Simulation summary

With DFT-PBEsol, we obtain for Mn2W [I4/mmm] (remark: doubtful: it relaxed to a cell whose proportions differ from the given one's by over 8%) a volume of 12.5 Å³/atom.
Calculations on Sc3ZnAlIn [I4/mmm] with DFT-HSE06 yield a volume of 20.1 Å³/atom.
Calculations on Cu2InAlSeS3 [P1] with HISS yield a volume of 20.6 Å³/atom.
Calculations on Sr2Ca2Bi2S [I4/mmm] (under uniaxial strain of -4.5% in the [001] direction) with DFT-PBEsol yield a volume of 31.8 Å³/atom.
With PET-MAD-S 1.6 (machine-learned potential), we obtain for Ti3Si5C8 [P3m1] a volume of 11.4 Å³/atom.
With DFT-HSE06, we obtain for BaSrCuO2Se [I4/mmm] a volume of 19.0 Å³/atom.
Calculations on Mg2Nb2Zr [I4/mmm] with DFT-HSE06 yield a volume of 20.2 Å³/atom.
With PET-OMat-S (machine-learned potential), we obtain for cadmoselite (cadmium selenide) (+0.5% (10-10) biaxial strain) a volume of 30.0 Å³/atom. As measured, unstrained CdSe (P63mc) has a volume of 28.05 Å³/atom (diffraction).
With DFT-HSE06, we obtain for Ti6BAs2 [P-62m] a volume of 14.6 Å³/atom.
Calculations on yttrium orthoaluminate (YAlO3) [P3m1] (-2% (0001) biaxial strain) with DFT-PBEsol yield a volume of 11.8 Å³/atom. When unstrained YAlO3 (P63/mmc) is measured, the volume is 12.34 Å³/atom (diffraction).
Calculations on tetragonal strontium hafnate [I4/mcm] (+3% (001) biaxial strain) with DFT-r2SCAN yield a volume of 14.3 Å³/atom.
Calculations on AgSCO3F3 [R-3] with rVV10 yield a volume of 14.5 Å³/atom. Measurements on it find a volume of 14.78 Å³/atom (100 K, diffraction).
Calculations on CB4Cl6O [R3m] (at 1.5 GPa) with rVV10 yield a volume of 19.0 Å³/atom. In experiments on CB4Cl6O (R3m) at ambient pressure, the volume is 22.69 Å³/atom (292 K, diffraction).
With DFT-r2SCAN, we obtain for L21 TiNi2In a volume of 14.0 Å³/atom.
With PET-OMat-S+D3(BJ) (machine-learned potential), we obtain for methane (CH4) [I-43m] (under 0.5 GPa) a volume of 8.6 Å³/atom.
Calculations on KLi6PO6 [R-3m] with DFT-r2SCAN yield a volume of 8.6 Å³/atom.